Calculated properties

At the r2SCAN+rVV10 level, Ta₁₄HgTe₂Se₂ (No. 115) shows an elastic shear modulus of 24 GPa and a tensile modulus of 62 GPa. At the r2SCAN level, Zr₆CN₅ (No. 12) shows a ΔEf of -1.81 eV per atom. At the PBEsol level, a (114)-oriented Rh₂TiSn surface (No. 139) shows a surface energy of 1.96 J/m². At the HSE06 level, NaSnP (No. 186) shows a computed electronic band gap of 1.07 eV. Experiment gives NaSnP (P63mc) an optical gap of 0.95 eV (from a Tauc plot for an indirect gap, at an unstated temperature, by diffuse reflectance).